Simulation summary

formula	space group	case	method	remark	result	lab value
Ag3Na3NiO6Zn2	P31m	-	PET-OMat-S (machine-learned potential)	-	VRH shear modulus G 11.65 GPa; VRH-averaged elastic modulus E 32.78 GPa; elastic modulus C11 95.11 GPa; elastic modulus C12 59.39 GPa; elastic modulus C13 34.29 GPa; elastic modulus C33 89.22 GPa	-
HfGeN2O	Cc	-0.5% biaxial strain in the (001) plane	HSE06	-	a-axis length 10.12 angstrom; lattice constant b 6.138 angstrom; c-axis length 5.436 angstrom; mass density 5.805 g cm⁻³; mean nearest-neighbor separation 1.815 angstrom; shortest bond length from O to its first coordination sphere 1.751 angstrom	-
Al2Ni	C2/m	(100) in-plane biaxial strain of -1.5%	EAM (force field)	-	atomic volume 13.1 Å^3/atom	-
lead tellurite	P21/c	-	MS2	-	calculated direct band gap 2.965 eV	-
CaMgRb2Sb2	P-4m2	-	PET-OMat-S+D3(BJ) (machine-learned potential)	-	elastic modulus C44 7.69 GPa; isotropic Poisson ratio (VRH) 0.274; longitudinal wave velocity of the polycrystalline aggregate 3.170 km/s; transverse acoustic velocity v_T in polycrystalline form 1.769 km/s; θ_D from the mean sound velocity 177.5 K	-
Co3Cr2Ir3	Fmmm	-	optPBE-vdW	doubtful	total magnetic moment per atom 0.01 Bohr magnetons per atom	-
Al4Cu2Ir	Cmmm	-	r2SCAN+SOC	-	average DOS within approximately ±0.2 eV of the Fermi level 0.227 states/eV per atom	-
36H-SiC	P3m1	+3% uniaxial strain along [0001]	HSE06	-	a-axis length 3.066 angstrom; c-axis length 93.18 angstrom; mass density 3.159 g cm⁻³; mean nearest-neighbor separation 1.889 angstrom; shortest bond length from Si to its first coordination sphere 1.888 angstrom; maximum first-shell bond length around silicon 1.935 angstrom	unstrained SiC (4-layer polytype, P63mc): density 3.21 g/cm³ (ceramic, sintered, mixed 4H/6H, powder with 0.6 wt% O); unstrained SiC (P3m1): a = 3.078, c = 90.65 Å (diffraction)
Ni2VAl	Fm-3m	-	r2SCAN	-	ΔH_f -0.40 eV atom⁻¹	-
Sr4Li3AgTe4F4	I-42m	-3% uniaxial strain along [110], other dimensions held	PBEsol	-	electron effective mass m* 0.33 m_0	-
OSb2Ti6	C2/m	-	SevenNet-0 (machine-learned potential)	-	incompressibility 130 GPa	-
BaCa3Te4	Cmmm	-	r2SCAN	-	ΔH_f -1.94 eV atom⁻¹	-